Formula	Symmetry	Case	experimental value	Method	Remark	Result
RbK3Na2As2	P3m1	-3% uniaxial strain along [11-20]	-	r2SCAN	-	strain energy E$_{s}$ 3.039 meV per atom; longitudinal stress in uniaxial tension (+) or compression (−) -0.993 GPa
Ga$_{2}$Te$_{3}$	No. 109	under biaxial strain of -0.75% in the (001) plane	-	HISS	-	theoretical E$_{g}$ (direct) 2.024 eV
CdHgZn$_{3}$Te$_{5}$	No. 160	-	-	PET-OMAD-S (machine-learned potential)	-	mean atomic volume 30.5 Å3/atom
ZnIn4As4S	R3m	-	-	PET-OMat-S (machine-learned potential)	-	C44 22.18 GPa; polycrystalline Poisson's ratio ν (Hill average) 0.283; aggregate compressional wave velocity V$_{P}$ 4.031 km s⁻¹; polycrystalline shear wave velocity 2.217 km s⁻¹; Θ$_{D}$ (elastic) 242.3 K
ordered In$_{0.5}$Ga$_{0.5}$Te	No. 156	(0001) biaxial strain, ε$_{∥}$ = +2.4%, ε$_{⊥}$ = 0	-	PET-OMat-S+D3(BJ) (machine-learned potential)	without LO-TO splitting	highest phonon wavenumber at q = 0 (without LO–TO splitting) 230 1/cm
ZnCdHg$_{2}$SeS$_{2}$Te	No. 6	-	-	PET-OMat-S (machine-learned potential)	-	formation energy from the elements -0.36 eV/atom
Cs$_{2}$K$_{2}$OAt$_{2}$	No. 139	-	-	PBEsol	-	wavenumber of the lowest-lying optical phonon at the Brillouin zone centre (negative if imaginary) 27.29 1/cm
AgCdSbO$_{4}$	No. 82	with the lattice vectors of AgZnSbO$_{4}$	-	PBEsol+D3(BJ)	-	theoretical energy gap 0.00 eV
GaAl4P5	I-4m2	-	-	PBEsol	-	C13 65.19 GPa; C33 128.7 GPa; C44 60.91 GPa; polycrystalline Poisson's ratio ν (Hill average) 0.270; empirical Vickers hardness estimate 7.114 GPa; aggregate compressional wave velocity V$_{P}$ 7.428 km s⁻¹
O1-NiO2	P-3m1	+1.2% shear strain between [1-100] and [0001]	-	DSH	-	theoretical energy gap 3.22 eV
AuAgCl6	R-3	-	-	HSE06	-	mean atomic volume 25.3 Å3/atom
Al4SiC4	P63mc	-	-	HSE06	without LO-TO splitting	highest phonon wavenumber at q = 0 (without LO–TO splitting) 928 1/cm
Mg$_{2}$ScPd	No. 216	-	-	PBEsol	-	Θ$_{D}$ (elastic) 307.1 K
CsSbI$_{6}$	No. 166	-	-	PET-OMat-S (machine-learned potential)	-	mean atomic volume 47.4 Å3/atom
AgBiO2	R-3m	-	-	r2SCAN	without LO-TO splitting	highest phonon wavenumber at q = 0 (without LO–TO splitting) 551 1/cm
MoSi$_{2}$	No. 123	-	-	MS-B86bl	-	D(E) averaged from about 0.2 eV below to about 0.2 eV above E$_{F}$ 0.609 states/eV per atom
Sr$_{2}$CaInO	No. 123	-	-	HSE12s	-	C44 46.55 GPa; polycrystalline Poisson's ratio ν (Hill average) 0.200; aggregate compressional wave velocity V$_{P}$ 4.516 km s⁻¹; polycrystalline shear wave velocity 2.765 km s⁻¹; Θ$_{D}$ (elastic) 304.3 K
Ga$_{5}$PAs$_{2}$Sb$_{2}$	No. 160	-	-	HSE06	-	theoretical E$_{g}$ (direct) 0.202 eV
ordered Mg$_{0.5}$Cd$_{0.5}$Se	No. 8	-	-	PBEsol	-	bulk modulus K 50 GPa
chi-WCo$_{3}$	-	under biaxial strain of -1% in the (0001) plane	-	PBEsol+SOC	-	net spin moment 0.20 μB/atom
TiSiC$_{2}$	No. 160	ε_[0001] = -0.5%, uniaxial	-	sX-LDA	-	theoretical energy gap 1.81 eV
LaCuSi	P63/mmc	on the lattice of LaZnSi	-	r2SCAN	-	theoretical energy gap 0.00 eV
GeO$_{2}$	No. 33	-	GeO2 (rutile-type, P42/mnm): highest zone-centre phonon 873 cm⁻¹ (300 K, micro-Raman spectroscopy)	PET-OMAD-S (machine-learned potential)	without LO-TO splitting	highest phonon wavenumber at q = 0 (without LO–TO splitting) 906 1/cm
AgMnO$_{2}$	No. 12	-	-	r2SCAN	not the ground state; without LO-TO splitting	highest phonon wavenumber at q = 0 (without LO–TO splitting) 640 1/cm